Crystal  Symmetry  System  Functional  Atomic volume [Å3/atom]  lab value
Y2Si2O7  P21/m  -1% biaxial strain in the (010) plane  MACE-MPA-0 (machine-learned potential)  13.2  unstrained Y2Si2O7 (P21/m): volume 12.79 Å³/atom (diffraction)
CsSrBi  P4/nmm  at 2 GPa  PBEsol+D3(BJ)  41.0  -
SbSe2  C2  -  rev-vdW-DF2  27.0  -
Zn2Cd2S2SeTe  Amm2  -  PET-OMat-S (machine-learned potential)  26.2  -